[DFT (r2SCAN)] post-perovskite CaPtO₃ (remark: without LO-TO splitting): top zone-centre optical mode = 671 cm^-1
[RPBE against the same mixture] DyPd2Bi in Fm-3m, compare: mixture: RPBE energy relative to the mixture of competing phases = 74 meV atom⁻¹
[DFT (PBEsol)] Ir2 Ni1 Ru1 in I4/mmm, #139: density = 17.31 g/cm3, electronic density of states at the Fermi level N(EF) = 1.14 per eV per atom
[DFT (r2SCAN)] Hf1 O3 Pb1 in Ima2, #46: volume per atom = 14.2 A^3/atom; vs measured: Hf1 O3 Pb1 (Pbam): volume = 14.12 Å³/atom (diffraction)
[hybrid DFT (HSE06)] Ba1 Ca1 O6 Sr4 in Pmmm, #47: formation enthalpy = -2.72 eV per atom
[r2SCAN+rVV10] Pt1 S1 Se1 in P3m1, #156: formation enthalpy = -0.43 eV per atom
[G₀W₀@r2SCAN (with r2SCAN's spin-orbit coupling added)] F2 O3 Te2 in P1̄, #2: computed lowest direct G₀W₀ quasiparticle gap including SOC = 5.52 eV, computed difference between the direct and fundamental band gaps (G0W0+SOC) = 0.19 eV
[vdW-DF3-opt2] PbGe4S5 in P3m1: density = 5.02 g/cm3, signed distance to the hull of all other phases (positive above) = 67 meV atom⁻¹
[r2SCAN+rVV10] SrPb2Se3 in P-3m1: magnetic moment per atom = 0.00 Bohr magnetons per atom
[r2SCAN+rVV10] PbO in C2/c: density = 9.75 g/cm3, signed distance to the hull of all other phases (positive above) = 20 meV atom⁻¹, cohesive energy (E_coh) = 4.23 eV per atom; vs measured: PbO (phase not stated): density = 9.53 g/cm³, cohesive energy = 662 kJ/mol (heats of formation)
[r2SCAN+rVV10] Na2Ca3Al2F14 in I213: magnetic moment per atom = 0.00 Bohr magnetons per atom
[r2SCAN+rVV10] Ge4 I2 In1 Se1 in P3̄m1, #164: formation enthalpy = -0.27 eV per atom
[r2SCAN+rVV10] Bi1 Pb1 Sc1 Se4 in P2/m, #10: volume per atom = 29.1 A^3/atom
[DFT (r2SCAN)] F2 O1 Pb2 in P4₂/nmc, #137: static relative permittivity = 20.8
[DFT (PBEsol)] Au1 Sc1 Zn2 in F4̄3m, #216: density = 9.55 g/cm3, electronic density of states at the Fermi level N(EF) = 0.41 per eV per atom
[DFT (r2SCAN)] B1 N2 Sm1 in R3̄m, #166 (remark: 4f levels left out): computed direct gap Eg^dir = 3.35 eV
[r2SCAN+rVV10 with independent particles and G0W0's gap, at long wavelengths] Al1 Ge1 O3 in P3̄1m, #162: zero-frequency birefringence at the independent-particle level = 0.027, static refractive index in the independent-particle approximation = 1.73
[r2SCAN+rVV10] Ba1 Se4 Si1 Sr1 in P2₁, #4: magnetic moment per atom = 0.00 Bohr magnetons per atom
[DFT-LDA] Cd2 Cs1 in Pmmn, #59: formation enthalpy = -0.05 eV per atom
[DFT (r2SCAN)] MgAg2 in Cmcm: density = 7.52 g/cm3, signed distance to the hull of all other phases (positive above) = 10 meV atom⁻¹, cohesive energy (E_coh) = 2.63 eV per atom, electronic density of states at the Fermi level N(EF) = 0.30 per eV per atom
[DFT (r2SCAN)] Ge1 Ni2 Sr6 Zn1 in Pmm2, #25: density = 3.56 g/cm3, signed distance to the hull of all other phases (positive above) = 46 meV atom⁻¹, cohesive energy (E_coh) = 2.76 eV per atom, electronic density of states at the Fermi level N(EF) = 0.71 per eV per atom
[DFT (r2SCAN)] S1 Se1 Ta5 in I4mm, #107: computed bandgap = 0.00 eV
[hybrid DFT (HSE06)] Br1 Cl2 Cs1 Li2 in Immm, #71: computed bandgap = 6.37 eV
[DFT (PBEsol)] Bi2 Mo1 Zr6 in P6̄2m, #189: ω_log = 13.0 meV, London penetration depth λL in the clean limit = 99 nm, clean-limit coherence length = 218 nm, spread of SC gap Δ(k) over the FS = 36 %, electron–phonon coupling constant times mean square phonon energy = 122 meV²